Calculated properties

## Co2ZrGe2 in I4/mmm, No. 139, (110) biaxial strain, ε∥ = +1.6%, ε⊥ = 0
HSE03 results
calculated bandgap: 0.00 eV

## kesterite Cu2CdGeS4 in I-4, No. 82
PBEsol results
calculated bandgap: 0.37 eV
measured: Cu2CdGeS4 (Pmn21): band gap = 2.04 eV (powder, external quantum efficiency edge)

## Cs2NaRhF6 in Fm-3m, No. 225, (001) biaxial strain, ε∥ = +4.5%, ε⊥ = 0
rSCAN results
calculated bandgap: 2.39 eV

## CdHgTe2 in Pmm2
HSE06 results
calculated bandgap: 0.65 eV

## high-temperature Ru2Ge3, biaxial ε∥ = +3%, (001) plane
r2SCAN results
calculated bandgap: 0.24 eV
measured: unstrained Ru2Ge3 (high-temperature, P-4c2): band gap = 0.34 eV (thermal gap)

## AlSiCN in P3m1, No. 156
evGW0@r2SCAN results
calculated bandgap: 4.88 eV

## LiSr2CuO4 in P4/mmm, on the lattice of LiSr2AgO4
AM05 results
calculated bandgap: 0.25 eV

## AuRhSe2 in R-3m, No. 166
PBEsol results
remark: doubtful: the gap is so narrow that the bands may be crossed or inverted
calculated bandgap: 0.07 eV

## Zr2NiZn in P4/mmm, No. 123
HSE06 results
calculated bandgap: 0.00 eV

## Na2Al2S3Te in C2
DD-PBE0 results
calculated bandgap: 4.63 eV

## WAg in P4/nmm
PBEsol results
calculated bandgap: 0.00 eV

## Zr2AuAg in Pmm2, No. 25
r2SCAN results
calculated bandgap: 0.00 eV

## ScZrRuAu in P4mm, No. 99, lattice parameters set to ScZrRuRh values
HSE12 results
calculated bandgap: 0.00 eV

## Al3P2As in P3m1, No. 156, biaxial ε∥ = +2.25%, (0001) plane
rSCAN results
calculated bandgap: 1.74 eV

## LiCaBi in P63mc, No. 186
HSE06 results
calculated bandgap: 1.37 eV

## Mg3Te2S in Cc, No. 9, biaxial ε∥ = -0.75%, (001) plane
M05-2X results
calculated bandgap: 5.26 eV

## MgPb2HgTe4 in Pm, No. 6
PBEsol results
calculated bandgap: 0.32 eV

## NbBSe in R-3m, +1.5% uniaxial strain along [1-100], other dimensions held
HSE06+D3(BJ) results
calculated bandgap: 0.00 eV

## Hg2ZnTe3 in Imm2
B1WC results
calculated bandgap: 0.48 eV

## Cu3PtGa4 in P4/mmm, No. 123
HISS+SOC results
calculated bandgap: 0.00 eV

## LuRh3B2 in P6/mmm, No. 191
HSE06 results
calculated bandgap: 0.00 eV

## InAl3AsPSb2 in Cm, No. 8
SCAN0 results
calculated bandgap: 2.05 eV

## Y2O2Te in I4/mmm, No. 139, biaxial ε∥ = -0.8%, (110) plane
HSE06 results
calculated bandgap: 1.70 eV

## HfSnO4 in Cmmm, No. 65, (001) biaxial strain, ε∥ = +1%, ε⊥ = 0
DD-r2SCANH results
calculated bandgap: 4.86 eV